Simulation summary

## MnPdSi (P-62m)
r2SCAN meta-GGA results
volume per atom: 14.2 Å3/atom

## KSbS3 (C2/c)
r2SCAN+rVV10 results
volume per atom: 29.8 Å3/atom

## rhombohedral perovskite LaGaO3
HSE06 hybrid DFT results
volume per atom: 11.8 Å3/atom
observed: volume 11.91 Å³/atom (diffraction)

## TbAl2 (P6/mmm)
r2SCAN meta-GGA results
volume per atom: 21.0 Å3/atom

## CsInS2 (R-3m)
r2SCAN+rVV10 results
volume per atom: 26.5 Å3/atom

## KBaSb2O6 (Fm-3m)
r2SCAN meta-GGA results
volume per atom: 13.9 Å3/atom

## CaMgSe2 (R-3m)
r2SCANh results
volume per atom: 23.1 Å3/atom

## ZnSc2Se4 spinel
HSE06+D3 results
volume per atom: 22.9 Å3/atom

## BiSc2Se3I3 (P21/m)
r2SCAN+rVV10 results
volume per atom: 32.8 Å3/atom

## Mn3Cu3As2N (P-62m)
r2SCAN meta-GGA results
volume per atom: 13.9 Å3/atom

## K2FeF6 (C2/m)
r2SCAN meta-GGA results
volume per atom: 14.0 Å3/atom

## BaCrF4 (C2/m)
r2SCAN+U results
volume per atom: 16.0 Å3/atom

## CsMgBi (P4/nmm)
r2SCAN meta-GGA results
volume per atom: 38.6 Å3/atom

## ReMn6Ge (Fm-3m)
r2SCAN meta-GGA results
volume per atom: 13.8 Å3/atom

## B8 MgTe
r2SCAN meta-GGA results
volume per atom: 26.3 Å3/atom
observed: MgTe (P63mc): volume 33.00 Å³/atom (diffraction)

## Ni3Bi2S2 (R-3m)
r2SCAN+rVV10 results
volume per atom: 17.7 Å3/atom
observed: Ni3Bi2S2 (C2/m): volume 18.28 Å³/atom (diffraction)

## Hg5Ge2Se8 (P-4)
r2SCAN meta-GGA results
volume per atom: 32.2 Å3/atom

## NaAcO2 (R-3m)
r2SCAN meta-GGA results
volume per atom: 17.5 Å3/atom

## CeNi3Cd2 (R3m)
r2SCAN meta-GGA results
volume per atom: 16.4 Å3/atom

## KMn4AsS3 (Cmcm)
r2SCAN meta-GGA results
volume per atom: 25.5 Å3/atom

## Li3Be2Ga2F13 (P3)
r2SCAN meta-GGA results
volume per atom: 11.7 Å3/atom

## Pb2MgF6 (P21)
r2SCAN+rVV10 results
volume per atom: 13.5 Å3/atom

## CoF4 (Cmce)
r2SCAN+U results
volume per atom: 12.4 Å3/atom

## K2PbNi2(CN)4 (Fmm2)
r2SCAN meta-GGA results
volume per atom: 17.6 Å3/atom